Simulation summary

KN3 (potassium azide) [R-3m, rhombohedral]; PET-OMat-S (machine-learned potential); volume 21 Å³/atom; vs measured: KN3 (I4/mcm): volume 16.62 Å³/atom (diffraction)
Pd4Si [Cmmm, orthorhombic]; r2SCAN+rVV10; volume 15 Å³/atom
BaS2 (barium disulfide) [Immm, orthorhombic], +1.2% biaxial strain in the (010) plane; WC; volume 30 Å³/atom; vs measured: unstrained BaS2 (C2/c): volume 29.04 Å³/atom (diffraction)
ZrGe [Cmcm]; PET-OMat-S (machine-learned potential); volume 19 Å³/atom
WSi [P4/nmm, tetragonal]; vdW-DF3-opt2; volume 14 Å³/atom
ordered GeS0.5Se1.5 [Cm, monoclinic], -2.4% biaxial strain in the (001) plane; r2SCAN+D3(BJ); volume 27 Å³/atom
PtTe2 (platinum ditelluride) [P-3m1, trigonal]; HSE06+D3(BJ); volume 23 Å³/atom; vs measured: volume 24.43 Å³/atom (diffraction)
seifertite (silica); r2SCAN meta-GGA; volume 8 Å³/atom; vs measured: SiO2 (P3221): volume 13.03 Å³/atom (diffraction)
MoGeSi [F222]; LAK; volume 15 Å³/atom
AgInSn [P2/m]; HSE06 hybrid DFT; volume 23 Å³/atom
LaIn2BiTe4 [P2/m, monoclinic]; GGA-PBEsol; volume 34 Å³/atom
WCu4Al3 [I4/mmm]; r2SCAN+rVV10; volume 13 Å³/atom
BaZn4GeSi2 [P4/mmm, tetragonal]; GGA-PBEsol; volume 19 Å³/atom
MgZnS2 [I-42d], +2% uniaxial strain along [110]; MS1; volume 21 Å³/atom
KBa2InBr6 [R3]; B1WC; volume 41 Å³/atom
Cd4Hg3S6Se [R3m, rhombohedral], at 4 GPa; GGA-PBEsol; volume 24 Å³/atom
BaGa2Se4 [I4/m]; r2SCAN meta-GGA; volume 29 Å³/atom
W2TaVC2 [Cm, monoclinic]; r2SCAN+SOC; volume 12 Å³/atom
TiNbCN [Pmma, orthorhombic]; PET-OMat-S (machine-learned potential); volume 11 Å³/atom
SrAl2B2O7 [R32, rhombohedral]; r2SCAN meta-GGA; volume 14 Å³/atom; vs measured: volume 13.84 Å³/atom (diffraction)
Ca4O3F2 [C2/m, monoclinic]; r2SCAN+D4; volume 15 Å³/atom
YZnSbS [R-3m, rhombohedral]; r2SCAN+D3(BJ); volume 24 Å³/atom
Ca3TaO4 [P2/c]; HISS; volume 12 Å³/atom
fcc gold, +3% uniaxial strain along [110]; vdW-DF3-opt2; volume 18 Å³/atom; vs measured: unstrained Au (Fm-3m): volume 16.96 Å³/atom (diffraction)